{"compound": "PdAuIn2", "space_group": "Fm-3m", "method": "DFT (PBEsol)", "remark": "without LO-TO splitting", "highest-frequency Γ mode without LO–TO splitting [cm-1]": 129}
{"compound": "SrMoF6", "space_group": "I4/m", "system": "+1% uniaxial strain along [110]", "method": "MACE-MPA-0 (machine-learned potential)", "remark": "without LO-TO splitting", "highest-frequency Γ mode without LO–TO splitting [cm-1]": 582}
{"compound": "PtSe2", "space_group": "R-3m", "system": "under 1 GPa pressure", "method": "rVV10", "remark": "without LO-TO splitting", "highest-frequency Γ mode without LO–TO splitting [cm-1]": 213}
{"compound": "NbPt", "space_group": "Pmma", "method": "hybrid DFT (HSE06)", "remark": "without LO-TO splitting", "highest-frequency Γ mode without LO–TO splitting [cm-1]": 209}
{"compound": "BaZnBO3F", "space_group": "P-6", "system": "+3% biaxial strain in the (11-20) plane, other dimensions held", "method": "DFT (PBEsol)", "remark": "without LO-TO splitting", "highest-frequency Γ mode without LO–TO splitting [cm-1]": 1206}
{"compound": "Na2GeBr2Cl2", "space_group": "Cmmm", "system": "uniaxial [010] strain of +3%", "method": "DFT (r2SCAN)", "remark": "without LO-TO splitting", "highest-frequency Γ mode without LO–TO splitting [cm-1]": 210}
{"compound": "PtPdSe4", "space_group": "C2/m", "system": "+1.5% (100) biaxial strain", "method": "r2SCAN+D3(BJ)", "remark": "without LO-TO splitting", "highest-frequency Γ mode without LO–TO splitting [cm-1]": 227}
{"compound": "Heusler TaCo2Al", "system": "under biaxial strain of -2.25% in the (001) plane, other dimensions fixed", "method": "DFT (PBEsol)", "remark": "without LO-TO splitting", "highest-frequency Γ mode without LO–TO splitting [cm-1]": 353}
{"compound": "CaRuNiO6", "space_group": "P312", "method": "DFT (PBEsol)", "remark": "without LO-TO splitting", "highest-frequency Γ mode without LO–TO splitting [cm-1]": 690}
{"compound": "TaNb2Pt3", "space_group": "P4/mmm", "method": "SG4", "remark": "without LO-TO splitting", "highest-frequency Γ mode without LO–TO splitting [cm-1]": 227}
{"compound": "Ca5SSe4", "space_group": "Immm", "method": "DFT (r2SCAN)", "remark": "without LO-TO splitting", "highest-frequency Γ mode without LO–TO splitting [cm-1]": 269}
{"compound": "layered LiMoO2", "space_group": "R-3m", "method": "HSE12s", "remark": "without LO-TO splitting", "highest-frequency Γ mode without LO–TO splitting [cm-1]": 699}
{"compound": "Mg2CdHgTe4", "space_group": "P3m1", "system": "+1% (0001) biaxial strain", "method": "hybrid DFT (HSE06)", "remark": "without LO-TO splitting", "highest-frequency Γ mode without LO–TO splitting [cm-1]": 261}
{"compound": "AlB2As3", "space_group": "I-4m2", "system": "under 7.5 GPa pressure", "method": "DFT (PBEsol)", "remark": "without LO-TO splitting", "highest-frequency Γ mode without LO–TO splitting [cm-1]": 689}
{"compound": "hexagonal MoTe2", "system": "-2% (0001) biaxial strain", "method": "rev-vdW-DF2", "remark": "without LO-TO splitting", "highest-frequency Γ mode without LO–TO splitting [cm-1]": 287, "lab value": "unstrained MoTe2 (P63/mmc): highest zone-centre phonon = 290 cm⁻¹ (micro-Raman)"}
{"compound": "beta-ZrSi", "method": "PET-OMAD-S (machine-learned potential)", "remark": "without LO-TO splitting", "highest-frequency Γ mode without LO–TO splitting [cm-1]": 394}
{"compound": "Sn3As4", "space_group": "I-43d", "method": "DFT (r2SCAN)", "remark": "without LO-TO splitting", "highest-frequency Γ mode without LO–TO splitting [cm-1]": 227}
{"compound": "InAlBSb3", "space_group": "Cm", "method": "DFT (PBEsol)", "remark": "without LO-TO splitting", "highest-frequency Γ mode without LO–TO splitting [cm-1]": 537}
{"compound": "A15 V3Ir", "space_group": "Pm-3n", "method": "DFT (PBEsol)", "remark": "without LO-TO splitting", "highest-frequency Γ mode without LO–TO splitting [cm-1]": 334}
{"compound": "In2Al5Sb7", "space_group": "R3m", "system": "in the In2Ga5Sb7 lattice", "method": "MACE-MPA-0 (machine-learned potential)", "remark": "without LO-TO splitting", "highest-frequency Γ mode without LO–TO splitting [cm-1]": 285}
{"compound": "Sn4SSe2Te", "space_group": "P2/m", "system": "in the Pb4SSe2Te lattice", "method": "DFT (r2SCAN)", "remark": "without LO-TO splitting", "highest-frequency Γ mode without LO–TO splitting [cm-1]": 140}
{"compound": "Cd2Ge2AsP3", "space_group": "C2", "system": "uniaxial [100] strain of -2%", "method": "hybrid DFT (HSE06)", "remark": "without LO-TO splitting", "highest-frequency Γ mode without LO–TO splitting [cm-1]": 393}
{"compound": "Zr3FeZn2", "space_group": "P4/mmm", "method": "HSEsol", "remark": "doubtful: the run may have ended in a false, metastable or unconverged electronic or spin state; without LO-TO splitting", "highest-frequency Γ mode without LO–TO splitting [cm-1]": 208}
{"compound": "Zr2CoNi", "space_group": "P21/m", "system": "under 8 GPa pressure", "method": "EAM (force field)", "remark": "doubtful: it relaxed to a cell whose proportions differ from the given one's by over 8%; without LO-TO splitting", "highest-frequency Γ mode without LO–TO splitting [cm-1]": 307}